ZrTiCu2 in Amm2, -0.8% biaxial strain in the (100) plane by PBEsol -> lattice parameter along the a axis 4.068 angstrom, lattice constant b 2.998 angstrom, c-axis length 10.13 angstrom, theoretical density 7.157 g/cc, ⟨d_NN⟩ 2.577 angstrom, min. Zr–1NN distance 2.693 angstrom
KNaMnSb in P2₁/m by PBE -> lattice parameter along the a axis 6.525 angstrom, lattice constant b 5.550 angstrom, c-axis length 7.211 angstrom, conventional unit cell angle β 97.10 °
Ta₃Co₈Al in R3m, under 15 GPa by PBE -> lattice parameter along the a axis 4.646 angstrom, c-axis length 22.75 angstrom, theoretical density 12.20 g/cc, ⟨d_NN⟩ 2.433 angstrom, min. Co–1NN distance 2.303 angstrom, maximum distance from Co to its first-shell neighbors 2.341 angstrom
NaLiTa₂O₆ in R3, -1.5% [11̄00] uniaxial strain by PBEsol -> lattice parameter along the a axis 5.288 angstrom, c-axis length 13.80 angstrom, theoretical density 7.212 g/cc, ⟨d_NN⟩ 1.981 angstrom, min. O–1NN distance 1.918 angstrom, maximum distance from O to its first-shell neighbors 2.269 angstrom
FePt₂Cu in Pmmm, -2% [010] uniaxial strain by PBEsol -> lattice parameter along the a axis 3.610 angstrom, lattice constant b 3.796 angstrom, c-axis length 3.921 angstrom, theoretical density 15.75 g/cc, ⟨d_NN⟩ 2.619 angstrom, min. Fe–1NN distance 2.619 angstrom; vs experiment: unstrained FePt2Cu (tulameenite, P4/mmm): density = 15.62 g/cm³ (calculated from X-ray cell)
beta-LaSc₃B₄O₁₂ in R32, -1% [11̄00] uniaxial strain by PBEsol -> lattice parameter along the a axis 9.763 angstrom, c-axis length 7.939 angstrom, theoretical density 3.839 g/cc, ⟨d_NN⟩ 1.533 angstrom, min. O–1NN distance 1.374 angstrom, maximum distance from O to its first-shell neighbors 1.384 angstrom; vs experiment: LaSc3B4O12 (monoclinic, C2/c): density = 3.8 g/cm³ (single crystal, undoped)
GeSi9 in I-4m2 by PBEsol -> lattice parameter along the a axis 3.862 angstrom, c-axis length 27.22 angstrom, theoretical density 2.662 g/cc, ⟨d_NN⟩ 2.359 angstrom, min. Ge–1NN distance 2.386 angstrom, maximum distance from Ge to its first-shell neighbors 2.386 angstrom
Sr₂ZrRuO₆ in P4/mmm by PBEsol -> lattice parameter along the a axis 5.685 angstrom, c-axis length 4.007 angstrom, theoretical density 5.944 g/cc, ⟨d_NN⟩ 2.151 angstrom
MnOsPtGa in R3m, +1.5% [0001] uniaxial strain by PBE -> lattice parameter along the a axis 4.305 angstrom, c-axis length 10.78 angstrom, theoretical density 14.68 g/cc, ⟨d_NN⟩ 2.639 angstrom, min. Os–1NN distance 2.636 angstrom, maximum distance from Os to its first-shell neighbors 2.715 angstrom
InGa₃Te₄ in P3m1, -1% [11̄00] uniaxial strain by PBE+D3(BJ) -> lattice parameter along the a axis 4.105 angstrom, c-axis length 33.60 angstrom, theoretical density 5.616 g/cc, ⟨d_NN⟩ 2.623 angstrom, min. In–1NN distance 2.607 angstrom, maximum distance from In to its first-shell neighbors 2.812 angstrom
ScHf₃ in P6₃/mmc, -1.6% [0001] uniaxial strain by PBE -> lattice parameter along the a axis 6.463 angstrom, c-axis length 4.965 angstrom, theoretical density 10.73 g/cc, ⟨d_NN⟩ 3.105 angstrom, min. Sc–1NN distance 3.106 angstrom, maximum distance from Sc to its first-shell neighbors 3.232 angstrom
La4N3F3 in P2/m, -3% biaxial strain in the (001) plane by PBE -> lattice parameter along the a axis 6.297 angstrom, lattice constant b 3.808 angstrom, c-axis length 7.389 angstrom, theoretical density 6.142 g/cc, ⟨d_NN⟩ 2.433 angstrom, min. La–1NN distance 2.279 angstrom
CrFe4Co10Ga5 in R-3m by PBE -> lattice parameter along the a axis 4.044 angstrom, c-axis length 49.51 angstrom
Ni2Si in Pnma by PBEsol -> lattice parameter along the a axis 4.905 angstrom, lattice constant b 3.708 angstrom, c-axis length 7.005 angstrom, theoretical density 7.584 g/cc, ⟨d_NN⟩ 2.302 angstrom, min. Ni–1NN distance 2.293 angstrom; vs experiment: a = 5.001, b = 3.727, c = 7.054 Å (powder, Guinier X-ray diffraction, on the paper's own axes), density = 7.405 g/cm³ (X-ray)
Mg₃ZnO₄ in P3m1, +1.5% (112̄0) biaxial strain by PBEsol -> lattice parameter along the a axis 3.309 angstrom, c-axis length 10.34 angstrom, theoretical density 3.480 g/cc, ⟨d_NN⟩ 1.983 angstrom, min. O–1NN distance 1.974 angstrom, maximum distance from O to its first-shell neighbors 2.007 angstrom
AgCoO2 in R-3m, -0.75% uniaxial strain along [0001] by PBEsol -> lattice parameter along the a axis 2.849 angstrom, c-axis length 18.23 angstrom, theoretical density 7.729 g/cc, ⟨d_NN⟩ 1.945 angstrom, min. Ag–1NN distance 2.100 angstrom, maximum distance from Ag to its first-shell neighbors 2.100 angstrom; vs experiment: unstrained AgCoO2 (3-layer polytype, R-3m): a = 2.873, c = 18.336 Å (powder)
Ti₅C₂N₃ in R3̄m, +2% (0001) biaxial strain by PBEsol -> lattice parameter along the a axis 3.058 angstrom, c-axis length 36.34 angstrom, theoretical density 5.170 g/cc, ⟨d_NN⟩ 2.128 angstrom, min. Ti–1NN distance 2.122 angstrom, maximum distance from Ti to its first-shell neighbors 2.166 angstrom
Cu₂TaNbO₆ in R32 by LDA -> lattice parameter along the a axis 5.114 angstrom, c-axis length 28.32 angstrom, theoretical density 7.720 g/cc, ⟨d_NN⟩ 1.944 angstrom
TaIrAl₂ in I4̄m2, +2.4% [110] uniaxial strain by PBEsol -> lattice parameter along the a axis 3.909 angstrom, c-axis length 7.999 angstrom, theoretical density 11.61 g/cc, ⟨d_NN⟩ 2.729 angstrom, min. Al–1NN distance 2.729 angstrom, maximum distance from Al to its first-shell neighbors 2.799 angstrom
Ti₂HfMoC₄ in C2/m, -1.2% [010] uniaxial strain by r2SCAN -> lattice parameter along the a axis 10.37 angstrom, lattice constant b 3.085 angstrom, c-axis length 5.417 angstrom, theoretical density 8.147 g/cc, ⟨d_NN⟩ 2.177 angstrom, min. Hf–1NN distance 2.239 angstrom
TaW₃C₂N₂ in Pmm2, +1% (001) biaxial strain by PBEsol -> lattice parameter along the a axis 2.935 angstrom, lattice constant b 5.719 angstrom, c-axis length 4.997 angstrom, theoretical density 15.53 g/cc, ⟨d_NN⟩ 2.189 angstrom, min. N–1NN distance 2.180 angstrom
sodium magnesium fluoride in Pnma, +0.75% (001) biaxial strain by r2SCAN -> lattice parameter along the a axis 5.520 angstrom, lattice constant b 7.678 angstrom, c-axis length 5.292 angstrom, theoretical density 3.089 g/cc, ⟨d_NN⟩ 2.043 angstrom, min. Mg–1NN distance 1.982 angstrom; vs experiment: NaMgF3 (Pnma): a = 5.489, b = 7.669, c = 5.362 Å (300 K, diffraction, on the paper's own axes); unstrained NaMgF3 (neighborite, Pnma): density = 3.06 g/cm³ (calculated from X-ray cell)
ferrous bromide, two-dimensional crystal by PBEsol -> lattice parameter along the a axis 3.634 angstrom, ⟨d_NN⟩ 2.578 angstrom, vertical height h between the lowest and highest atoms 2.997 angstrom
Fe₃Ni₃AlSb in Amm2, +0.75% (001) biaxial strain by PBEsol -> lattice parameter along the a axis 4.151 angstrom, lattice constant b 5.160 angstrom, c-axis length 9.043 angstrom, theoretical density 8.443 g/cc, ⟨d_NN⟩ 2.478 angstrom, min. Al–1NN distance 2.537 angstrom